When In3B2NP4 [R3m] is calculated with PET-MAD-S 1.6 (machine-learned potential), the shear modulus (Hill average) is 49.60 GPa, the Young's modulus (Hill average) is 126.8 GPa, the elastic constant C11 is 144.0 GPa, the elastic constant C12 is 49.63 GPa, the elastic constant C13 is 64.53 GPa and the elastic constant C33 is 240.9 GPa.
When Ba2YAuO6 [Fm-3m] is calculated with optPBE-vdW, the shear modulus (Hill average) is 72.84 GPa, the Young's modulus (Hill average) is 183.5 GPa, the elastic constant C11 is 259.3 GPa, the elastic constant C12 is 61.06 GPa and the elastic constant C44 is 59.16 GPa.
We ran MACE-MPA-0 (machine-learned potential) on V2Al5Zn [Cmmm] and found that its shear modulus (Hill average) is 70.47 GPa, its Young's modulus (Hill average) is 176.1 GPa, its highest zone-centre vibration of the computed cell is 338.0 cm⁻¹, its Poisson's ratio (Hill average) is 0.250, its longitudinal speed of sound in a polycrystal is 6.925 km/s and its transverse speed of sound in a polycrystal is 4.000 km/s.
We ran PBEsol on NaCl-type tin(II) selenide and found that its shear modulus (Hill average) is 31.77 GPa, its Young's modulus (Hill average) is 79.96 GPa, its elastic constant C11 is 145.0 GPa, its elastic constant C12 is 10.27 GPa, its elastic constant C44 is 18.19 GPa and its highest zone-centre vibration of the computed cell is 84.24 cm⁻¹. In experiments on SnSe (α, Pnma), the shear modulus is 16 GPa and the Young's modulus is 39 GPa.
We ran PET-OMat-S (machine-learned potential) on LaYPtPd [F-43m] and found that its shear modulus (Hill average) is 17.90 GPa, its Young's modulus (Hill average) is 50.25 GPa, its elastic constant C11 is 126.1 GPa, its elastic constant C12 is 66.98 GPa, its elastic constant C44 is 12.65 GPa and its Poisson's ratio (Hill average) is 0.403.
We ran SevenNet-l3i5 (machine-learned potential) on SrCaRh2Sn2 [Imma] and found that its shear modulus (Hill average) is 11.00 GPa, its Young's modulus (Hill average) is 29.44 GPa, its highest zone-centre vibration of the computed cell is 195.4 cm⁻¹, its energy of mixing from SrRhSn and CaRhSn in the P4/nmm structure is 0.953 meV/atom, its Poisson's ratio (Hill average) is 0.338 and its longitudinal speed of sound in a polycrystal is 2.746 km/s.
When RbCdInBr6 [P312] is calculated with SevenNet-l3i5 (machine-learned potential), the shear modulus (Hill average) is 4.83 GPa, the Young's modulus (Hill average) is 12.70 GPa, the elastic constant C11 is 24.13 GPa, the elastic constant C12 is 12.72 GPa, the elastic constant C13 is 6.14 GPa and the elastic constant C33 is 13.28 GPa.
When Ga₆Sb₃SeS₂ [C2/m] is calculated with PET-OMAD-S (machine-learned potential), the shear modulus (Hill average) is 16.21 GPa, the Young's modulus (Hill average) is 44.78 GPa, the highest zone-centre vibration of the computed cell is 176.3 cm⁻¹, the Poisson's ratio (Hill average) is 0.381, the longitudinal speed of sound in a polycrystal is 3.701 km/s and the transverse speed of sound in a polycrystal is 1.621 km/s.
We ran PET-OMat-S+D3(BJ) (machine-learned potential) on Cu₂CdSiSe₄ [I4̄2m] and found that its shear modulus (Hill average) is 22.71 GPa, its Young's modulus (Hill average) is 61.32 GPa, its elastic constant C11 is 89.47 GPa, its elastic constant C12 is 63.15 GPa, its elastic constant C13 is 58.75 GPa and its elastic constant C33 is 77.97 GPa.
When CaCl2-type platinum(IV) oxide is calculated with PET-OMAD-S (machine-learned potential), the shear modulus (Hill average) is 98.70 GPa, the Young's modulus (Hill average) is 257.5 GPa, the Poisson's ratio (Hill average) is 0.304, the longitudinal speed of sound in a polycrystal is 5.443 km/s, the transverse speed of sound in a polycrystal is 2.887 km/s and the elastic Debye temperature is 437.1 K.
When IrRh₅Co₄ [Cmmm] is calculated with PET-OMat-S (machine-learned potential) (remark: not the ground state), the shear modulus (Hill average) is 123.3 GPa, the Young's modulus (Hill average) is 289.3 GPa, the highest zone-centre vibration of the computed cell is 241.1 cm⁻¹, the energy of mixing from Rh3Co2 and Ir3Co2 in the I4/mmm structure is 0.461 meV/atom, the Poisson's ratio (Hill average) is 0.173 and the longitudinal speed of sound in a polycrystal is 5.056 km/s.
When L12 ZrPt₃ is calculated with PET-OMAD-S (machine-learned potential), the shear modulus (Hill average) is 105.9 GPa, the Young's modulus (Hill average) is 273.7 GPa, the elastic constant C11 is 331.8 GPa, the elastic constant C12 is 162.5 GPa, the elastic constant C44 is 123.1 GPa and the Poisson's ratio (Hill average) is 0.292.
We ran Stillinger-Weber (force field) on ordered HgS₀.₄Se₀.₆ [R3m] and found that its shear modulus (Hill average) is 20.73 GPa, its Young's modulus (Hill average) is 55.56 GPa, its elastic constant C11 is 88.40 GPa, its elastic constant C12 is 44.45 GPa, its elastic constant C13 is 40.91 GPa and its elastic constant C33 is 91.03 GPa.
We ran r2SCAN on KCdSbI₅Br [P1] and found that its shear modulus (Hill average) is 4.86 GPa, its Young's modulus (Hill average) is 12.82 GPa, its Poisson's ratio (Hill average) is 0.320, its longitudinal speed of sound in a polycrystal is 2.077 km/s and its transverse speed of sound in a polycrystal is 1.069 km/s.
We ran MACE-MPA-0 (machine-learned potential) on KAuCdS₂ [P2/c] (remark: doubtful: it relaxed to a cell whose proportions differ from the given one's by over 8%) and found that its shear modulus (Hill average) is 5.81 GPa, its Young's modulus (Hill average) is 15.71 GPa, its Poisson's ratio (Hill average) is 0.353, its longitudinal speed of sound in a polycrystal is 2.284 km/s, its transverse speed of sound in a polycrystal is 1.089 km/s and its elastic Debye temperature is 120.1 K.
When Ge₇S₂Se₂Te₃ [C2/m] is calculated with PET-OMAD-S (machine-learned potential), the shear modulus (Hill average) is 30.22 GPa, the Young's modulus (Hill average) is 75.74 GPa, the Poisson's ratio (Hill average) is 0.253, the longitudinal speed of sound in a polycrystal is 3.963 km/s, the transverse speed of sound in a polycrystal is 2.279 km/s and the elastic Debye temperature is 266.1 K.
We ran LDA on MgLu₂HfO₆ [R3̄] and found that its shear modulus (Hill average) is 74.62 GPa, its Young's modulus (Hill average) is 187.0 GPa, its elastic constant C11 is 351.0 GPa, its elastic constant C12 is 133.7 GPa and its elastic constant C13 is 47.92 GPa.
When BaCaHgF₆ [Imm2] is calculated with PBEsol, the shear modulus (Hill average) is 17.08 GPa, the Young's modulus (Hill average) is 47.79 GPa, the Poisson's ratio (Hill average) is 0.399, the longitudinal speed of sound in a polycrystal is 4.169 km/s and the transverse speed of sound in a polycrystal is 1.708 km/s.
When K4IClBr2 [I-4] is calculated with PET-OMat-S (machine-learned potential), the shear modulus (Hill average) is 1.32 GPa, the Young's modulus (Hill average) is 3.78 GPa, the elastic constant C11 is 10.48 GPa, the elastic constant C12 is 8.71 GPa, the elastic constant C13 is 8.21 GPa and the elastic constant C33 is 8.19 GPa.
We ran PET-MAD-S 1.6 (machine-learned potential) on CuAu-ordered silver indium diselenide and found that its shear modulus (Hill average) is 14.59 GPa, its Young's modulus (Hill average) is 39.74 GPa, its elastic constant C11 is 72.00 GPa, its elastic constant C12 is 28.48 GPa, its elastic constant C13 is 41.18 GPa and its elastic constant C33 is 67.93 GPa.
We ran SevenNet-l3i5 (machine-learned potential) on Eu2AgMg [Amm2] (remark: doubtful: it relaxed to a cell whose proportions differ from the given one's by over 8%) and found that its shear modulus (Hill average) is 9.04 GPa, its Young's modulus (Hill average) is 24.44 GPa, its Poisson's ratio (Hill average) is 0.351, its longitudinal speed of sound in a polycrystal is 2.626 km/s, its transverse speed of sound in a polycrystal is 1.257 km/s and its elastic Debye temperature is 133.0 K.
We ran SevenNet-0 (machine-learned potential) on Mg₂ZrAu₄Ge [P4/mmm] and found that its shear modulus (Hill average) is 17.24 GPa, its Young's modulus (Hill average) is 49.13 GPa, its elastic constant C11 is 138.4 GPa, its elastic constant C12 is 84.52 GPa, its elastic constant C13 is 102.9 GPa and its elastic constant C33 is 127.5 GPa.
When Be₂Cd₂ZnTe₅ [R3m] is calculated with PET-OMat-S+D3(BJ) (machine-learned potential), the shear modulus (Hill average) is 20.06 GPa, the Young's modulus (Hill average) is 52.82 GPa, the elastic constant C11 is 74.19 GPa, the elastic constant C12 is 30.80 GPa, the elastic constant C13 is 31.19 GPa and the elastic constant C33 is 101.7 GPa.
We ran PET-OMAD-S (machine-learned potential) on CuAg₂C₃N₃S₃ [Cm] and found that its shear modulus (Hill average) is 8.95 GPa, its Young's modulus (Hill average) is 24.89 GPa, its highest zone-centre vibration of the computed cell is 2178 cm⁻¹, its energy of mixing from CuCNS and AgCNS in the R3m structure is 2.570 meV/atom, its Poisson's ratio (Hill average) is 0.391 and its longitudinal speed of sound in a polycrystal is 3.966 km/s.
When TiPdPb [F4̄3m] is calculated with PET-OMAD-S (machine-learned potential), the shear modulus (Hill average) is 39.41 GPa, the Young's modulus (Hill average) is 105.7 GPa, the elastic constant C11 is 152.8 GPa, the elastic constant C12 is 89.41 GPa, the elastic constant C44 is 45.59 GPa and the Poisson's ratio (Hill average) is 0.341.
When Ga₅AlAs₄Sb₂ [P3m1] is calculated with PET-OMAD-S (machine-learned potential), the shear modulus (Hill average) is 32.91 GPa, the Young's modulus (Hill average) is 83.08 GPa, the elastic constant C11 is 105.5 GPa, the elastic constant C12 is 40.86 GPa, the elastic constant C13 is 26.01 GPa and the elastic constant C33 is 127.4 GPa.
We ran MACE-MPA-0+D3(BJ) (machine-learned potential) on SrZnAsH [P3m1] and found that its shear modulus (Hill average) is 36.84 GPa, its Young's modulus (Hill average) is 88.73 GPa, its elastic constant C11 is 128.2 GPa, its elastic constant C12 is 39.14 GPa, its elastic constant C13 is 23.25 GPa and its elastic constant C33 is 59.47 GPa.
We ran MACE-MPA-0 (machine-learned potential) on AgNb₃O₈ [C2/c] and found that its shear modulus (Hill average) is 43.08 GPa, its Young's modulus (Hill average) is 113.2 GPa, its Poisson's ratio (Hill average) is 0.314, its longitudinal speed of sound in a polycrystal is 5.408 km/s, its transverse speed of sound in a polycrystal is 2.816 km/s and its elastic Debye temperature is 397.9 K.
We ran PET-OMAD-S (machine-learned potential) on YAg [Pm-3m] and found that its shear modulus (Hill average) is 27.64 GPa, its Young's modulus (Hill average) is 72.99 GPa, its elastic constant C11 is 92.87 GPa, its elastic constant C12 is 55.17 GPa, its elastic constant C44 is 35.72 GPa and its Poisson's ratio (Hill average) is 0.320. As measured, it has a C11 of 102.4 GPa (300 K, experiment quoted from Morris et al. 2004), a C12 of 54 GPa (300 K, experiment quoted from Morris et al. 2004) and a C44 of 37.2 GPa (300 K, experiment quoted from Morris et al. 2004).
When LiVCoAl [F4̄3m] is calculated with PET-OMat-S (machine-learned potential), the shear modulus (Hill average) is 80.84 GPa, the Young's modulus (Hill average) is 201.5 GPa, the elastic constant C11 is 225.8 GPa, the elastic constant C12 is 85.62 GPa, the elastic constant C44 is 88.91 GPa and the Poisson's ratio (Hill average) is 0.246.
When Sr₃PdAs₄ [Immm] is calculated with HSE12s, the shear modulus (Hill average) is 21.56 GPa, the Young's modulus (Hill average) is 57.06 GPa, the Poisson's ratio (Hill average) is 0.323, the longitudinal speed of sound in a polycrystal is 4.025 km/s, the transverse speed of sound in a polycrystal is 2.057 km/s and the elastic Debye temperature is 228.0 K.
We ran PBEsol on InScB₂N₄ [I4̄2m] and found that its shear modulus (Hill average) is 58.93 GPa, its Young's modulus (Hill average) is 162.2 GPa, its elastic constant C11 is 286.2 GPa, its elastic constant C12 is 173.6 GPa and its elastic constant C13 is 153.4 GPa.